* Na2SiO3 (disodium metasilicate) (space group Cmc21): r2SCAN+rVV10 V/N 12.5 A^3/atom; vs expt.: volume = 12.58 Å³/atom (diffraction)
* TiZn2Ge (space group P4/mmm): r2SCAN V/N 14.7 A^3/atom
* Ag3Ga3SiS8 (space group P-4): HSE06 V/N 22.1 A^3/atom
* rock-salt strontium sulphide: r2SCAN V/N 27.6 A^3/atom; vs expt.: volume = 27.27 Å³/atom (diffraction)
* Ba3Yb2O5Te (space group P4/mmm): r2SCAN V/N 20.5 A^3/atom; vs expt.: volume = 20.34 Å³/atom (180 K, diffraction)
* Mg3In (space group P63/mmc): r2SCAN V/N 22.1 A^3/atom
* CuBe2GaS4 (space group I-42m): r2SCAN V/N 16.5 A^3/atom
* KSbB2O6 (space group Cc): r2SCAN V/N 12.3 A^3/atom; vs expt.: volume = 12.15 Å³/atom (293 K, diffraction)
* Na2InAlS4 (space group I-4): r2SCAN V/N 24.4 A^3/atom
* Pb15TiO17 (space group I4mm): r2SCAN V/N 19.8 A^3/atom
* alpha-gallium orthophosphate: r2SCAN V/N 12.8 A^3/atom; vs expt.: volume = 12.74 Å³/atom (293 K, diffraction)
* Sr3GaN3 (space group P63/m): r2SCAN V/N 19.2 A^3/atom; vs expt.: volume = 19.25 Å³/atom (235 K, diffraction)